First-principles data

Task: estimate the DFT-PBEsol result for Ga$_{2}$AlN$_{3}$ [P6$_{3}$mc].
Answer: electron band mass 0.21 m₀

Task: estimate the MACE-MPA-0 (machine-learned potential) result for Sn$_{2}$Ge$_{5}$Si$_{5}$ [P3m1] (+1% uniaxial strain along [11-20]).
Answer: cell volume per atom 24.0 Å³/atom

Q: What does DFT (r2SCAN) give for ordered Hf$_{0.75}$Zr$_{0.25}$O$_{2}$ [I$\bar{4}$2m]?
A: The cell volume per atom is 11.1 Å³/atom.

Experiment gives AlPO4 (P3121) a formation enthalpy of -1734 kJ/mol, or -2.995 eV/atom (hexagonal, 298.15 K).
Q: What does DFT-PBE give for berlinite (aluminum orthophosphate)?
A: The ΔH$_{f}$ is -2.63 eV/atom.

Task: estimate the rev-vdW-DF2 result for CoCuTe$_{3}$ [C2/m] (-1% biaxial strain in the (001) plane).
Answer: N(E) within ~0.2 eV of E$_{F}$ 0.776 states/eV per atom, spin polarisation near the Fermi level -20.09 %, maximum local spin moment 0.532 μ_B, strain energy 1.529 meV/atom and mean biaxial stress (tension positive) -1.224 GPa

Q: What does DFT-PBE give for BeCu$_{4}$O$_{6}$ [R$\bar{3}$m]?
A: The spin polarisation near the Fermi level is -30.15 %.

Q: What does DFT-PBE give for SrHF [F-43m] (+1.5% biaxial strain in the (001) plane)?
A: The strain energy is 2.357 meV/atom and the mean biaxial stress (tension positive) is 1.463 GPa.

Experimentally, unstrained KMgSb (P4/nmm) has a volume of 31.65 Å³/atom (diffraction).
Task: estimate the DFT-PBE result for KMgSb [P4/nmm] (-3% biaxial strain in the (001) plane).
Answer: cell volume per atom 31.4 Å³/atom

Q: What does DFT-PBE give for Zn$_{3}$S$_{2}$Te [I$\bar{4}$m2] (-4.5% biaxial strain in the (001) plane, other dimensions held)?
A: The lowest zone-center optical phonon frequency (negative if imaginary) is 50.79 cm⁻¹.

Task: estimate the DFT-PBEsol result for a sheet of BiSbTe3.
Answer: reciprocal of the direction-averaged inverse hole effective mass 0.751 m₀

Q: What does DFT-PBE give for ordered Hf$_{0.5}$Zr$_{0.25}$Ti$_{0.25}$O$_{2}$ [P$\bar{4}$m2] (at 6 GPa)?
A: The ΔV/V is -3.309 %.

Q: What does DFT-PBEsol give for BaCaFeH$_{6}$ [F$\bar{4}$3m]?
A: The lowest zone-center optical phonon frequency (negative if imaginary) is 134.6 cm⁻¹.

Task: estimate the PBE+D3(BJ) result for ordered Hg$_{0.25}$Zn$_{0.75}$Se$_{0.5}$Te$_{0.5}$ [Pmm2] (+1% biaxial strain in the (001) plane).
Answer: strain energy 0.911 meV/atom and mean biaxial stress (tension positive) 0.550 GPa

Task: estimate the DFT (r2SCAN) result for LiNiAl2 [Fm-3m].
Answer: lowest zone-center optical phonon frequency (negative if imaginary) 225.3 cm⁻¹

Task: estimate the DFT-PBEsol result for ordered CdSe$_{0.625}$Te$_{0.375}$ [P3m1] (-1% biaxial strain in the (0001) plane).
Answer: cell length a 4.370 Å, length of lattice vector c 29.10 Å, ρ$_{calc}$ 5.786 g/cc, average nearest-neighbour interatomic distance 2.670 Å, minimum first-shell coordination distance d$_{min}$ of Te 2.758 Å and longest Te–neighbour distance in the first coordination sphere 2.811 Å

Q: What does TPSS give for ordered In$_{0.4}$Ga$_{0.4}$Al$_{0.2}$P [R3m]?
A: The calculated minimum direct energy gap is 1.079 eV.

Q: What does DFT-PBEsol give for Ti$_{2}$Ni [Fd$\bar{3}$m] (+1.2% uniaxial strain along [001])?
A: The ρ$_{calc}$ is 5.917 g/cc, the average nearest-neighbour interatomic distance is 2.504 Å, the minimum first-shell coordination distance d$_{min}$ of Ti is 2.444 Å, the longest Ti–neighbour distance in the first coordination sphere is 2.988 Å and the mean strain normal to the load axis is -0.472 %.

Task: estimate the SCAN result for GeSc$_{2}$Se$_{2}$Te$_{2}$ [I$\bar{4}$m2].
Answer: reciprocal of the direction-averaged inverse hole effective mass 0.383 m₀

Q: What does rVV10 give for GeBi3InTe7 [P3m1] (at 3 GPa)?
A: The cell volume per atom is 31.8 Å³/atom.

Q: What does DFT-PBE give for Pb2HfTiO6 [Pmm2]?
A: The cell volume per atom is 13.9 Å³/atom.

Task: estimate the PET-OMAD-S (machine-learned potential) result for PdCu7In4 [P-3m1] (-0.5% uniaxial strain along [11-20]).
Answer: cell volume per atom 14.8 Å³/atom

Task: estimate the DFT-PBEsol result for Pb2CdSe3 [P-3m1].
Answer: reciprocal of the direction-averaged inverse hole effective mass 0.286 m₀

When Bi2Se3 (R-3m) is measured, the highest zone-centre phonon is 172.5 cm⁻¹ (Raman).
Task: estimate the PET-OMat-S+D3(BJ) (machine-learned potential) result for paraguanajuatite (bismuth triselenide) (remark: without LO-TO splitting).
Answer: highest-frequency Γ mode without LO–TO splitting 178 cm⁻¹

Task: estimate the DFT (r2SCAN) result for YScAlN$_{3}$ [Imm2] (+1.2% uniaxial strain along [001]).
Answer: longest Y–neighbour distance in the first coordination sphere 2.398 Å and mean strain normal to the load axis -0.259 %

Task: estimate the PET-MAD-S 1.6 (machine-learned potential) result for Al4Sb3As [P-43m].
Answer: lowest zone-center optical phonon frequency (negative if imaginary) 64.47 cm⁻¹

Q: What does PET-OMat-S (machine-learned potential) give for TiPS$_{3}$ [C2/m] (remark: doubtful: it includes the strain energy of another functional's geometry)?
A: The ΔH$_{f}$ is -0.70 eV/atom.

Task: estimate the DFT-PBE result for CoPtNi$_{2}$Al$_{4}$ [I4/mmm] (-1.5% biaxial strain in the (001) plane).
Answer: cell length a 5.845 Å, length of lattice vector c 5.943 Å, ρ$_{calc}$ 7.840 g/cc, average nearest-neighbour interatomic distance 2.545 Å, minimum first-shell coordination distance d$_{min}$ of Co 2.545 Å and longest Co–neighbour distance in the first coordination sphere 2.545 Å

Q: What does DFT-PBE give for GaAlO$_{3}$ [Cm] (-0.8% biaxial strain in the (001) plane)?
A: The cell length a is 12.09 Å, the lattice constant b is 2.987 Å, the length of lattice vector c is 5.817 Å, the ρ$_{calc}$ is 4.712 g/cc, the average nearest-neighbour interatomic distance is 1.838 Å and the minimum first-shell coordination distance d$_{min}$ of Ga is 1.836 Å.

Task: estimate the PBE+D3(BJ) result for CuInBr$_{4}$ [C2/m] (at 1.5 GPa).
Answer: electron band mass 0.35 m₀

Q: What does DFT-PBEsol give for Sr2TiNbO6 [Fm-3m]?
A: The cell volume per atom is 12.4 Å³/atom.

Q: What does PBE+D3(BJ) give for ZrSSe [P3m1] (on the lattice of SnSSe) (remark: doubtful)?
A: The mean electronic dielectric constant ε$_{∞}$ is 11.55.

Experiment gives ZnCu (Pm-3m) a shear modulus of 36.9 GPa (298 K, Hill average of single-crystal elastic constants, ultrasonic), a C11 of 129.1 GPa (single crystal) and a C12 of 109.7 GPa (bcc, single crystal, ordered). Experiment gives ZnCu (bcc) a Young's modulus of 98.067 GPa (polycrystal).
Q: What does DFT-PBEsol give for beta-brass (ZnCu) [Pm$\bar{3}$m]?
A: The N(E) within ~0.2 eV of E$_{F}$ is 0.244 states/eV per atom, the average Fermi velocity is 12.94 10⁵ m/s, the Hill-averaged shear modulus G$_{H}$ is 38.93 GPa, the E$_{VRH}$ is 106.6 GPa, the elastic tensor component C$_{11}$ is 145.7 GPa and the elastic tensor component C$_{12}$ is 131.3 GPa.